Within PBEsol+SOC, ludlamite (H8Fe3P2O12) is found to have a net spin moment of 0.48 Bohr magnetons per atom.
Within HSE06, Pb3STeSe (space group C2/m) (+1.2% biaxial strain in the (100) plane) is found to have an average volume per atom of 30.4 Å^3/atom.
Within HSE06+D3(BJ), CaS2C2O6F6 (space group R-3) (-2.4% biaxial strain in the (0001) plane) is found to have a calculated smallest valence-to-conduction band gap at the same k-point of 8.995 eV.
Within PET-OMat-S (machine-learned potential), CoFe (space group C2/m) is found to have an average volume per atom of 10.1 Å^3/atom. In the lab, CoFe (Pm-3m) shows a volume of 11.66 Å³/atom (diffraction).
Within SevenNet-0 (machine-learned potential), Cs2K3AuO2Te (space group No. 115) is found to have an elastic constant C44 of 3.05 GPa, a ν_H of 0.334, an aggregate compressional wave velocity V_P of 2.582 km/s, a transverse wave speed c_T in a polycrystalline solid of 1.288 km/s and a Debye temperature (elastic) of 131.7 K.
Within r2SCAN, lanthanum manganese oxide (LaMn7O12) (space group No. 204) (under 2 GPa pressure) is found to have an average DOS within approximately ±0.4 eV of the Fermi level of 0.156 states/eV per atom, a DOS spin polarization near E_F of 99.82 % and a largest atomic spin magnetic moment of 3.898 μ_B. In experiments on LaMn7O12 (C2/m), the ordered moment is 3.86 μB (for Mn, the largest, on the A-site manganese, at 1.5 K, by neutron diffraction, on a powder).
LaAu2AlO4 (space group C2/m) was studied in r2SCAN, where its calculated energy band gap equals 1.59 eV.
LaYAl2O6 (space group P-3m1) was studied in PBEsol, where its m_h* (harmonic average over directions) equals 1.673 m_e and its median photon energy of the optical transitions equals 9.578 eV.
Within PBEsol, Sn3CoNi12 (space group P4/mmm) is found to have an average volume per atom of 11.9 Å^3/atom.
strontium calcium telluride (SrCa2Te3) (space group No. 164) was studied in HSE06+BSE, where its median photon energy of the optical transitions equals 4.678 eV.
Within LDA, Sn4Ge2STe5 (space group No. 156) (remark: doubtful: it includes the strain energy of another functional's geometry) is found to have a ΔH_f of -0.25 eV/atom.
Within LDA, PSnF7 (space group No. 2) is found to have a m_e* of 1.30 m_e.
ordered In0.6Al0.4P0.4As0.6 (space group No. 44) was studied in PET-MAD-S 1.6+D3(BJ) (machine-learned potential), where its average volume per atom equals 24.7 Å^3/atom.
Within PBEsol, Sn3AsO4F3 (space group No. 146) is found to have a ΔH_f of -1.68 eV/atom.
Within r2SCAN, zinc tantalum oxide (ZnTa2O6) (space group No. 5) is found to have a calculated energy band gap of 4.39 eV. In the lab, ZnTa2O6 (Pbcn) shows a band gap of 4.36 eV.
Within PBEsol, Ruddlesden–Popper Sr3Ti2O7 (space group No. 139) ((110) in-plane biaxial strain of -4.5%) is found to have a m_h* (harmonic average over directions) of 1.369 m_e, an energy difference ΔE with respect to the unstrained lattice of 57.38 meV atom⁻¹ and a half-trace of the in-plane stress tensor (compression negative) of -16.99 GPa.
Within r2SCAN+D4, C28H18N2O2 (space group P21/c) (at 4.5 GPa) is found to have a calculated energy band gap of 0.17 eV. Experiment gives C28H18N2O2 (P21/c) an optical gap of 1.7 eV (film, UV-vis absorption edge).
TaNbSi3C5 (space group P3m1) (-1% uniaxial strain along [1-100]) was studied in r2SCAN, where its average DOS within approximately ±0.2 eV of the Fermi level equals 0.316 states/eV per atom, its energy difference ΔE with respect to the unstrained lattice equals 1.448 meV atom⁻¹ and its uniaxial tensile stress (negative in compression) equals -3.725 GPa.
CuGeBi2 (space group I-42d) was studied in MACE-MPA-0 (machine-learned potential), where its incompressibility equals 44 GPa.
Within SCAN, Ta2NbSbO10 (space group No. 8) (remark: doubtful) is found to have a m_h* (harmonic average over directions) of 2.074 m_e.
intermetallic BaRhRuSn2 (space group No. 129) was studied in SevenNet-l3i5 (machine-learned potential), where its lowest zone-centre optic mode frequency (negative when imaginary) equals 27.60 cm-1.
Within r2SCAN, cadmium lead tin sulfide (Cd2Pb3Sn3S8) (space group No. 25) (+1% uniaxial deformation along [100]) is found to have an energy difference ΔE with respect to the unstrained lattice of 0.449 meV atom⁻¹ and a uniaxial tensile stress (negative in compression) of 0.639 GPa.
Within MACE-MPA-0 (machine-learned potential), hafnium vanadium oxide (HfVO4) (space group No. 109) (+0.5% uniaxial deformation along [100]) is found to have an average volume per atom of 11.6 Å^3/atom.
Within r2SCAN, intermetallic Fe5Al3 (space group No. 229) is found to have a net spin moment of 1.51 Bohr magnetons per atom.
Within PBEsol, intermetallic La4RhAg3 (space group No. 25) is found to have a lowest zone-centre optic mode frequency (negative when imaginary) of 22.33 cm-1.
Within EAM (force field), intermetallic Co3Pd5 (space group No. 25) is found to have an arithmetic mean of the Voigt and Reuss shear moduli of 45.83 GPa, a polycrystalline Young's modulus (Hill) of 126.8 GPa, a ν_H of 0.383, an aggregate compressional wave velocity V_P of 4.729 km/s, a transverse wave speed c_T in a polycrystalline solid of 2.060 km/s and a Debye temperature (elastic) of 290.0 K.
Within PET-OMat-S+D3(BJ) (machine-learned potential), Ti2Sn3S5Se5 (space group No. 8) ((001) in-plane biaxial strain of +4.5%) is found to have an average volume per atom of 23.1 Å^3/atom.
Ga2S3 (space group R-3m) was studied in rVV10, where its average volume per atom equals 19.6 Å^3/atom. As measured, Ga2S3 (Cc) has a volume of 21.34 Å³/atom (294 K, diffraction).
CrInTe4 (space group P2/m) was studied in HSE06 (remark: doubtful: it includes the strain energy of another functional's geometry), where its ΔH_f equals -0.24 eV/atom.
Within r2SCAN, SrAu2SiS4 (space group No. 23) is found to have a ΔH_f of -0.95 eV/atom.
indium iron gallium fluoride (InFeGaF6) (space group No. 5) (90° spin spiral) was studied in WC, where its net spin moment equals 0.00 Bohr magnetons per atom.
lead oxide (Pb3O4) (space group No. 135) ((100) in-plane biaxial strain of -2%) was studied in r2SCAN, where its energy difference ΔE with respect to the unstrained lattice equals 2.675 meV atom⁻¹ and its half-trace of the in-plane stress tensor (compression negative) equals -1.062 GPa.